First-principles data

[PET-OMat-S (machine-learned potential)] W3Mo5N8 (space group C2/m): minimum optical phonon frequency ω_min at the Γ point (imaginary modes negative) = 88.41 cm⁻¹
[PBE] delafossite CuLaO₂, biaxially strained by -0.75% in the (0001) plane: calculated minimum direct band gap = 2.560 eV
[PBEsol] Zr₂ScKO₆ (space group Pmm2, orthorhombic), at a pressure of 6 GPa: a = 3.447 Å, b-axis lattice constant = 7.838 Å, c = 4.942 Å, mass per unit volume = 4.508 g/cm^3, avg. NN distance rNN = 2.054 Å, shortest center-to-vertex distance in the Zr coordination polyhedron = 1.935 Å
[HSEsol] GeSiS4 (space group P-4m2): calculated band gap = 2.38 eV
[MACE-MPA-0 (machine-learned potential)] GeSi₄C₄Sn (space group Imm2, orthorhombic), biaxially strained by -1% in the (001) plane: elastic strain energy = 1.832 meV per atom, avg. in-plane stress (+ = tension) = -2.278 GPa
[r²SCAN+rVV10] Ti2IrPdSi4 (space group Pm) (remark: doubtful: it includes the strain energy of another functional's geometry): ΔHf = -0.54 eV atom⁻¹
[PET-OMat-S (machine-learned potential)] Ga4N3P (space group P3m1), -3% biaxial strain in the (10-10) plane: V/N = 13.2 Å³ per atom
[PBE] Sn₂In₃Pt₃ (space group Pmm2, orthorhombic), biaxially strained by -0.5% in the (100) plane (remark: doubtful: the k-mesh, or the interpolation on it, may be too coarse): V/N = 23.0 Å³ per atom
[MACE-MPA-0 (machine-learned potential)] NiCs₂O₂ (space group I4/mmm, tetragonal), lattice parameters set to Rb₂NiO₂ values: Hill shear modulus = 18.00 GPa, Young's modulus E in the Hill approximation = 47.70 GPa, elastic constant C11 = 52.47 GPa, elastic constant C12 = 35.37 GPa, elastic constant C13 = 35.20 GPa, elastic constant C33 = 114.7 GPa
[HSE06@PBE] beta-quartz germanium(IV) oxide: calculated minimum direct band gap = 5.165 eV [experiment: GeO2 (rutile, P42/mnm): band gap = 4.68 eV]
[GW (G0W0 from PBE)] cubic boron monophosphide, +2.4% biaxial strain in (110), no Poisson relaxation: calculated band gap = 1.85 eV [experiment: unstrained BP (zincblende, F-43m): band gap = 2.1 eV (300 K)]
[HSEsol] SnSi3O8 (space group C2/m): calculated band gap = 4.90 eV
[vdW-DF-C09] BiCuO₂ (space group Immm, orthorhombic), -2.25% biaxial strain in (010), no Poisson relaxation: electron effective mass m* = 0.31 mₑ
[LDA] ZrCrCN (space group P4/mmm, tetragonal), lattice parameters set to VZrCN values: density of states N(E) averaged over approximately EF ± 0.2 eV = 0.658 states/eV per atom, average vF = 3.310 10⁵ m/s, electron spin polarization in an energy window around EF = 54.41 %, largest single-site spin moment (m_max) = 2.139 μB
[optB88-vdW] SrGeN₂ (space group P4/nmm, tetragonal): V/N = 14.6 Å³ per atom
[PBE] alpha-anhydrous beryllium sulfate, at a pressure of 8 GPa: ΔV/V0 = -17.13 %
[PBEsol] fcc elemental iron (space group Fm3̄m, cubic) (remark: not the ground state): density of states N(E) averaged over approximately EF ± 0.2 eV = 1.633 states/eV per atom, average vF = 3.661 10⁵ m/s, electron spin polarization in an energy window around EF = 2.45 %, largest single-site spin moment (m_max) = 0.859 μB [experiment: ordered moment = 0.7 μB (fcc, for Fe, metastable fcc phase)]
[PBE] SnSi₁₁ (space group Cm, monoclinic) (remark: doubtful: the gap is so narrow that the bands may be inverted): electron effective mass m* = 0.28 mₑ
[GFN1-xTB (tight binding)] carbon (space group R3̄m, rhombohedral), +0.5% [11̄00] uniaxial strain: V/N = 8.7 Å³ per atom [experiment: unstrained C (Fd-3m): volume = 5.67 Å³/atom (303 K, diffraction)]
[PW91] Ru₃LaSi₂ (space group P6/mmm, hexagonal): density of states N(E) averaged over approximately EF ± 0.2 eV = 0.898 states/eV per atom
[PET-OMat-S (machine-learned potential)] lanthanum hexaboride (space group Pm3̄m, cubic), biaxially strained by +1.5% in the (001) plane: V/N = 10.5 Å³ per atom [experiment: unstrained LaB6 (Pm-3m): volume = 10.26 Å³/atom (diffraction)]
[LDA] KSbSTe (space group Pmm2, orthorhombic) (remark: doubtful): density of states N(E) averaged over approximately EF ± 0.4 eV = 0.392 states/eV per atom
[PET-MAD-S 1.6 (machine-learned potential)] Al₂Ga₃P₅ (space group R3m, rhombohedral): ΔHf = -0.61 eV atom⁻¹
[EAM (force field)] W4Ag3 (space group Fmm2), -1.5% uniaxial strain along [001]: elastic strain energy = 2.881 meV per atom, stress along the uniaxial loading direction (positive for tension) = -3.656 GPa
[PBEsol] calcium difluoride (space group Fm3̄m, cubic): a = 5.415 Å, mass per unit volume = 3.266 g/cm^3, avg. NN distance rNN = 2.345 Å [experiment: a = 5.463 Å, density = 3.18 g/cm³ (natural)]
[PBEsol] Al₃GaN₄ (space group P3m1, trigonal), biaxially strained by +1.5% in the (0001) plane: minimum optical phonon frequency ω_min at the Γ point (imaginary modes negative) = 134.1 cm⁻¹, one-third of the trace of the high-frequency dielectric tensor = 4.893
[PBE] WNiAl2 (space group Fm-3m) (remark: without LO-TO splitting): highest phonon wavenumber at q = 0 (without LO–TO splitting) = 299 cm⁻¹
[HSEsol] grattarolaite (Fe₃PO₇), biaxially strained by -1.5% in the (0001) plane (remark: not the ground state): largest single-site spin moment (m_max) = 3.944 μB [experiment: unstrained Fe3PO7 (rhombohedral, R3m): ordered moment = 4.14 μB (for Fe, neutron powder diffraction)]
[PBEsol] MgCd2Se3 (space group P21), -0.5% uniaxial strain along [010] (remark: doubtful: it relaxed to a cell whose proportions differ from the given one's by over 8%): electron effective mass m* = 0.11 mₑ
[PBEsol] 2H-zinc monosulfide, biaxially strained by -1.6% in the (0001) plane: static dielectric constant κ = 8.6 [experiment: unstrained ZnS (phase not stated): static permittivity = 8.6 (at 94 GHz)]
[LDA] Mo₄S₅SeTe₂ (space group P3m1, trigonal) (remark: doubtful: so small a gap may close between the k-points): calculated band gap = 0.08 eV
[MACE-MPA-0 (machine-learned potential)] InGaN2 (space group R-3m), at 4 GPa (remark: without LO-TO splitting): highest phonon wavenumber at q = 0 (without LO–TO splitting) = 557 cm⁻¹